DFT results

compound & space group & case & method & remark & result & experimental value \\
\hline
Zn2ScIn3O8 & R-3m & - & r2SCAN+D3(BJ)-ATM & - & low-frequency dielectric constant 11.6 & - \\
Cu1 In1 Ni2 & P4/mmm, #123 & - & MS-B86bl & - & E$_{form}$ -0.05 eV atom⁻¹ & - \\
C15 LaCo$_2$ & - & - & r²SCAN & - & lowest zone-center optical phonon frequency (negative if imaginary) 97.67 cm⁻¹ & - \\
Al3 In3 N1 P5 & P3m1, #156 & uniaxial [1-100] strain of +1% & rMS-RPBEl & - & V/N 21.8 Å^3/atom & - \\
Au5 Y1 & P-62m, #189 & - & revTPSS & - & E$_{form}$ -0.41 eV atom⁻¹ & - \\
F6 Hg1 Pb1 & R-3, #148 & - & MACE-MPA-0+D3(BJ) (machine-learned potential) & - & V/N 16.5 Å^3/atom & - \\
defect chalcopyrite CdAl$_2$Se$_4$ & I-4, #82 & - & r²SCAN & - & lowest zone-center optical phonon frequency (negative if imaginary) 66.77 cm⁻¹; orientationally averaged electronic relative permittivity ε$_r$,∞ 5.529; static refractive index n(0) averaged over directions 2.351; birefringence (n$_e$ − n$_o$) -0.023 & - \\
AgHg2GaSe2S2 & Cm & - & HSE06 & - & calculated E$_g$^dir 0.682 eV; orientationally averaged effective hole mass (harmonic average) 0.310 m0 & - \\
Pd1 Se1 Sr2 & R-3m, #166 & - & HSE06 & - & calculated E$_g$^dir 0.918 eV & - \\
Cu2 Mg1 Sr1 Zn2 & P-3m1, #164 & - & r²SCAN & - & V/N 19.4 Å^3/atom & - \\
H6 Ir1 K1 Pb1 & F-43m, #216 & - & r²SCAN & - & electron band mass 0.54 m0 & - \\
Sn2 Te5 Zn3 & I-4m2, #119 & - & MACE-MPA-0 (machine-learned potential) & without LO-TO splitting & highest optical phonon frequency at Γ 162 cm⁻¹ & - \\
Na3 O3 Y1 & Pm-3m, #221 & - & r²SCAN & - & ρ 3.418 g cm⁻³; mean distance to the closest neighbouring atom 2.321 Å; length of lattice vector a 4.642 Å; avg. NN distance at the Y site (6 neighbors) 2.321 Å & - \\
Ag1 Al2 As1 Se2 & I-4m2, #119 & - & MS0 & - & calculated E$_g$ 1.43 eV & - \\
B1 Fe1 & Cmcm, #63 & (001) biaxial strain, ε = +1.2% & HSE06 & doubtful: the cells may be in different spin or electronic states, so their differences needn't come from the stated change & electronic density of states near the Fermi level (within about 0.2 eV) 0.226 states/eV per atom; electron spin polarization in an energy window around E$_F$ -25.20 %; max. atomic spin moment m$_s$ 3.006 μ_B; strain energy -5.174 meV per atom; direction-averaged in-plane stress σ$_{ip}$ (positive for tension) 1.484 GPa & unstrained B1 Fe1 (Pnma): ordered moment 1.1 μB (for Fe, 4 K, magnetisation) \\
O4 Si1 Sn1 & Cmmm, #65 & - & r²SCAN & - & lowest zone-center optical phonon frequency (negative if imaginary) 150.2 cm⁻¹; κ$_l$,avg (300 K) 29.28 W/m·K; isotropic average of the lattice thermal conductivity tensor at 300 K in the absence of isotopic disorder 30.43 W/m·K & - \\